First-principles data

orthorhombic TlIn<sub>2</sub>GaSe<sub>4</sub> (I222, No. 23) by r2SCAN meta-GGA -> average volume per atom 27.5 A^3/atom
hexagonal La<sub>3</sub>CuGeSe<sub>7</sub> (P6<sub>3</sub>, No. 173) by HSE06 hybrid DFT -> average volume per atom 25.8 A^3/atom [lab value: volume = 25.46 Å³/atom (diffraction)]
NdCuS2 (P21/c) by r2SCAN+rVV10 -> average volume per atom 19.6 A^3/atom [lab value: volume = 19.83 Å³/atom (diffraction)]
Ba6Sc2Al4O15 (Cc) by r2SCAN meta-GGA -> average volume per atom 14.7 A^3/atom
monoclinic Cu<sub>2</sub>ZnSiSe<sub>2</sub>S<sub>2</sub> (C2, No. 5) by HSE06 hybrid DFT -> average volume per atom 19.8 A^3/atom
monoclinic Ho<sub>4</sub>Pd<sub>4</sub>Ga<sub>16</sub>H (Cm, No. 8), spin polarisation off by r2SCAN meta-GGA -> average volume per atom 17.3 A^3/atom
orthorhombic Ru<sub>63</sub>Cu (Fmm2, No. 42) by DFT (PBEsol) -> average volume per atom 13.3 A^3/atom
trigonal Sc<sub>9</sub>In<sub>3</sub>O<sub>2</sub> (P-3m1, No. 164) by r2SCAN meta-GGA -> average volume per atom 19.1 A^3/atom
triclinic Ca<sub>8</sub>CrNb<sub>7</sub>O<sub>24</sub>(O<sub>2</sub>)<sub>4</sub> (P1, No. 1) by r2SCAN meta-GGA -> average volume per atom 13.9 A^3/atom
monoclinic LuZnFeO<sub>4</sub> (P2<sub>1</sub>/m, No. 11) by HSE06 hybrid DFT -> average volume per atom 12.2 A^3/atom
monoclinic Sc<sub>8</sub>TiSi<sub>7</sub>O<sub>28</sub> (Cm, No. 8), spin polarisation off by r2SCAN0 -> average volume per atom 11.5 A^3/atom
tetragonal Tl<sub>2</sub>InGaTe<sub>4</sub> (I-42m, No. 121) by r2SCAN+rVV10 -> average volume per atom 31.8 A^3/atom